Calculated properties

r2SCAN meta-GGA run on B2Cr [R-3m], -2.4% biaxial strain parallel to (10-10) finished: cell volume per atom = 7.5 A^3/atom; vs lab value: unstrained B2Cr (P6/mmm): volume 7.82 Å³/atom (diffraction)
HSE06 hybrid DFT run on CdHgPbS4Zn [Cm] finished: mean distance between the lead site and the 4 closest atoms = 2.812 Å
r2SCAN meta-GGA run on AlNbW6 [R-3m] finished: cell volume per atom = 16.0 A^3/atom
BEEF-vdW run on Fe8MgTa3 [R3m] finished: N(E) within ~0.4 eV of E_F = 0.939 states/eV per atom, degree of spin polarisation around E_F = -9.37 %, largest local magnetic moment (spin contribution) = 1.893 μ_B
GGA-PBEsol run on Ir6LiAl5 [Cmmm], +1.5% uniaxial strain along [001], other dimensions held (remark: doubtful) finished: energy relative to the unstrained structure = 3.478 meV/atom
r2SCAN meta-GGA run on Au5Ta [P4/mmm], uniaxially strained by +0.75% along [100] finished: N(E) within ~0.2 eV of E_F = 0.419 states/eV per atom, energy relative to the unstrained structure = 0.292 meV/atom, σ (uniaxial, tension positive) = 0.819 GPa
PET-MAD-S 1.6 (machine-learned potential) run on HfPbRb2Se4 [P-1], P-1 ordering finished: Hill shear modulus = 21.47 GPa, Young's modulus (Voigt–Reuss–Hill average) = 54.01 GPa, max. Γ phonon freq. (computed cell) = 198.8 cm⁻¹, energy per atom referenced to the P2/m atomic arrangement = -26.99 meV/atom, Poisson's ratio ν_H in the Hill approximation = 0.258, v_L (polycrystal) = 3.317 km/s
GGA-PBEsol run on Co2IrNi3Rh2 [Fmmm] finished: a-axis length = 7.082 Å, unit cell dimension b = 7.284 Å, c lattice constant = 7.322 Å, ρ = 12.17 g/cm³, mean distance to the closest neighbouring atom = 2.540 Å
SevenNet-l3i5 (machine-learned potential) run on CoCr8 [I4/mmm], uniaxially strained by -1.2% along [100] finished: cell volume per atom = 11.5 A^3/atom
SevenNet-l3i5 (machine-learned potential) run on LaMg3Zr2 [P4/mmm] (remark: without LO-TO splitting) finished: highest optical phonon frequency at Γ = 287 cm⁻¹
RS-DDH run on C4H5N3O5 [P-1] finished: calculated band gap = 4.94 eV
r²SCAN+D3(BJ) run on Nb2W2S7Se [P3m1] finished: N(E) within ~0.4 eV of E_F = 0.359 states/eV per atom
HSE06 hybrid DFT run on Ta3Ru4Zn [R-3m] finished: N(E) within ~0.2 eV of E_F = 0.290 states/eV per atom
r2SCAN meta-GGA run on Cd2HgMgS4 [I-42m] finished: ΔH_f = -0.86 eV atom⁻¹
HISS run on AlCaIrSn [Cmc21], 2 GPa finished: calculated band gap = 0.00 eV
PET-OMat-S+D3(BJ) (machine-learned potential) run on Al4As2GaSb3 [I-4m2], -1.5% biaxial strain parallel to (001) finished: cell volume per atom = 26.1 A^3/atom
r2SCAN meta-GGA run on Mo5TaW4 [P4/mmm] (remark: doubtful: the k-mesh, or the interpolation on it, may be too coarse) finished: N(E) within ~0.2 eV of E_F = 0.572 states/eV per atom
rev-vdW-DF2 run on Se4Te2V3 [P-6m2] finished: magnetic moment per atom = 0.30 μB per atom
MACE-MPA-0 (machine-learned potential) run on BCCoSc [Pmc21] finished: cell volume per atom = 10.9 A^3/atom
HSE12 run on TiTaIrNi5 [Pmm2] finished: cell volume per atom = 12.1 A^3/atom
DFT-LDA run on Se4SnZr, freestanding sheet finished: N(E) within ~0.2 eV of E_F = 0.225 states/eV per atom
SG4 run on CdHfMgZn [Amm2] finished: N(E) within ~0.4 eV of E_F = 0.399 states/eV per atom
r2SCAN meta-GGA run on In2KO2Tl [Cm] finished: cell volume per atom = 22.6 A^3/atom
r2SCAN meta-GGA run on Rb3CoH6 [Fm-3m] (remark: without LO-TO splitting) finished: highest optical phonon frequency at Γ = 1808 cm⁻¹